DFT results

HfNb3P2 (I4mm, tetragonal) was studied in HSE06, where its density of states within about 0.2 eV of the Fermi level equals 0.484 states/eV per atom.

AgSn (Pmma, orthorhombic) was studied in vdW-DF3-opt1, where its energy of formation equals 0.07 eV/atom.

Within r2SCAN, Mg5SSe4 (Immm, orthorhombic) is found to have a longest distance from S to its first shell of neighbours of 2.707 Å.

Within PET-OMat-S+D3(BJ) (machine-learned potential), AlAuSe2 (Pccm, orthorhombic) is found to have an energy of formation of -0.50 eV/atom.

Experiment gives Hf3S5Se (alloy, P-3m1) a band gap of 1.73 eV (300 K, optical absorption edge). Hf3S5Se (R3) was studied in r²SCAN+D3(BJ)-ATM+SOC, where its computed smallest direct gap equals 1.800 eV.

Within HLE17, Ag2CdO4 (I4_1/a, tetragonal) (remark: doubtful) is found to have a hole mass (harmonic mean over directions) of 6.586 m_e.

Within rMS-RPBEl, YHfB4 (P6/mmm) (1 + 1 superlattice) is found to have a density of states within about 0.4 eV of the Fermi level of 0.222 states/eV per atom.

WMoS3Se (P3m1) (+1.2% uniaxial strain along [0001]) was studied in GFN1-xTB (tight binding) (remark: doubtful: it relaxed to a cell whose proportions differ from the given one's by over 8%), where its lowest optical phonon at the zone centre (negative if imaginary) equals 21.31 cm⁻¹.